Calculated properties

compound  space group  case  functional  remark  result  observed
triclinic V6O11  P-1  -  r²SCAN+rVV10  -  volume per atom 9.9 A^3/atom  volume 10.00 Å³/atom (diffraction)
orthorhombic CuSr2GeSi2  Fmmm  -  r²SCAN+rVV10  -  B_0 66 GPa  -
cubic Sc5CuS8  F-43m  bands: hse06, direction: fastest, kelvin: 300, field: 100, length: 50, mass: 1.11  ensemble Monte Carlo (on r²SCAN's valleys corrected by HSE06, with an input set by hand)  with an input chosen by hand  maximum electron drift velocity 0.544 10⁷ cm/s; applied field needed to bring electrons to 90% of their highest drift velocity 420 kV/cm; percentage fall in electron velocity from its maximum on doubling the field 15 %; drift velocity of electrons in an electric field of 100 kV/cm 0.21 10⁷ cm/s; average electron energy at 100 kV/cm 0.048 eV; average electron velocity over the first 50 nm at 100 kV/cm 0.20 10⁷ cm/s  -
tetragonal Pd3Mn2  I4/mmm  -  revTPSS  -  formation energy -0.31 eV atom⁻¹  -
yavapaiite-type BaGeP2O8  -  -  r²SCAN0, of the electrons alone, at long wavelengths  -  birefringence 0.028; index of refraction 1.628  -
Zn2GeSiP4  I-4  -  Boltzmann equation in r²SCAN  -  off-diagonal fraction κ_OD/κ_L at 300 K (BTE, r2SCAN) 0.00 %; max/min LTC anisotropy at 300 K (DFT-r2SCAN + BTE) 1.07; lattice contribution to the thermal conductivity along the least conducting axis at 300 K, calculated by solving the BTE with the r²SCAN functional 29.34 W/m·K; mean relative spectral width of the phonon modes at 300 K from Boltzmann transport theory at the r²SCAN level 0.70 %; κ_l,avg at T = 300 K (r²SCAN) 30.7 W/m·K  -
tetragonal Sr4As2O  I4/mmm  -  PBEsol  -  D_calc 4.59 g/cc; decomposition energy (negative if stable) -35 meV per atom  -
X2-Y2SiO5  C2/c  -  r²SCAN  -  formation energy -3.66 eV atom⁻¹  formation enthalpy -2868 kJ/mol (high-temperature drop solution calorimetry)
BeO  F-43m  -  HSE06  -  highest principal lattice thermal conductivity at 300 K from the Peierls–Boltzmann equation with the HSE06 hybrid functional 468.40 W/m·K  -
HgBeS2  I-42d  -  DD-RSH-CAM with spin-orbit coupling  -  computed energy band gap 2.87 eV  -
monoclinic Zn2HgTe3  Cc  -  phonons at Γ and the response to a field (r²SCAN)  -  static dielectric constant ε_s (AMSET input) 13.8; effective polar-mode energy E_po 16 meV  -
Mg13Ir3  R-3c  (41-50) surface  r²SCAN  -  E_surf 1.07 J/m^2  -